Calculated properties

B2 RhFe, keeping the RhGa lattice; r2SCAN; magnetic moment per atom 2.20 μ_B/atom; vs experiment: unstrained RhFe (CsCl-type, Pm-3m): saturation moment per atom 1.85 μB (polycrystal, 52.0 at.% Rh; high-temperature ferromagnetic phase, extrapolated to 0 K, magnetization)
Sc3AlSe3S3 [R3]; r2SCAN; m$_{e}$* 0.91 mₑ
LaCuO3 [Pm-3m]; PET-OMat-S (machine-learned potential); volume 11.6 A^3/atom; vs experiment: LaCuO3 (P4/mmm): volume 11.59 Å³/atom (diffraction)
CaAg2PbSSe3 [P1], at 0.5 GPa; PBEsol; largest Se–ligand distance in the first coordination shell 3.212 Å; volume change -1.410 %
CsRb$_{2}$TcO$_{4}$ [I$\bar{4}$]; r2SCAN (remark: doubtful: two programs disagree under PBEsol); heat of formation -1.72 eV atom⁻¹
Pb2AlNbO6 [Fm-3m], on the lattice of Ba2AlNbO6; rSCAN; harmonic mean of the directional hole effective masses 0.470 mₑ
YNi$_{2}$B$_{2}$ [Fddd]; PBEsol; heat of formation -0.46 eV atom⁻¹
hexagonal close-packed Ni, ε$_{biax}$ = -2% in the (10$\bar{1}$0) plane; MACE-MPA-0 (machine-learned potential) (remark: without LO-TO splitting); highest Γ-point phonon frequency 309 cm^-1
Au$_{6}$CuAl$_{2}$ [C2/m], ε$_{biax}$ = +2.4% in the (001) plane; MACE-MPA-0 (machine-learned potential); strain-induced change in total energy 5.291 meV/atom; mean in-plane stress σ$_{∥}$ (positive = tensile) 2.090 GPa
Ba2CuNi3P8 [P-4m2], -3.6% uniaxial strain along [110]; PBEsol; density of states N(E) averaged over approximately E$_{F}$ ± 0.4 eV 0.322 states/eV per atom; strain-induced change in total energy 7.910 meV/atom; tension-positive uniaxial stress -4.005 GPa
Nb$_{6}$FeBi$_{2}$ [P$\bar{6}$2m]; r2SCAN+rVV10; volume 18.7 A^3/atom
Ir7Hg [Fm-3m], -1% biaxial strain in the (111) plane; r2SCAN; spectral reflectance at 589 nm 75.66 %; n(589 nm) 2.424; k at 589 nm 5.303; n(193 nm) 1.179; k at 193 nm 1.835
Co$_{3}$In$_{2}$B$_{2}$ [Cmmm]; MACE-MPA-0 (machine-learned potential); bulk modulus B 149 GPa
MgHgZnSe$_{3}$ [Imm2]; GLLB-SC; m$_{e}$* 0.12 mₑ
CoNi2Ga [P4/mmm], -2% biaxial strain in the (001) plane; AM05; magnetic moment per atom 0.44 μ_B/atom
Ge$_{2}$N$_{2}$O [Cmc2$_{1}$], uniaxial [010] strain of -1%; mBJ; theoretical smallest direct gap 4.754 eV
C3Br5AuClN [P21/m]; HSE06+D3 (remark: doubtful: the cell's symmetry or starting geometry may have kept it from a lower structure); volume 26.6 A^3/atom
C$_{8}$H$_{26}$Al$_{2}$N$_{4}$ [P$\bar{1}$], ε$_{biax}$ = +1% in the (001) plane; r2SCAN+D3(BJ)-ATM; volume 8.4 A^3/atom
Ba$_{2}$Sc$_{2}$P$_{2}$O [I4/mmm]; MACE-MPA-0 (machine-learned potential); volume 28.0 A^3/atom
Rb2SeCl6 [Fm-3m]; r2SCAN; volume 28.2 A^3/atom; vs experiment: volume 27.59 Å³/atom (diffraction)
rock salt GeTe, pressure: 2 GPa; OFR2 (remark: doubtful: the gap is so narrow that the bands may be crossed or inverted); theoretical smallest direct gap 0.034 eV
RuCo$_{5}$ [Cmmm]; MACE-MPA-0 (machine-learned potential); volume 11.5 A^3/atom
LaY$_{5}$As$_{6}$ [C2/m], ε$_{biax}$ = +1% in the (010) plane; PET-MAD-S 1.6 (machine-learned potential); volume 25.8 A^3/atom
Sr$_{2}$NiTaO$_{6}$ [Fm$\bar{3}$m], in the ferromagnetic phase; optB88-vdW; volume 12.2 A^3/atom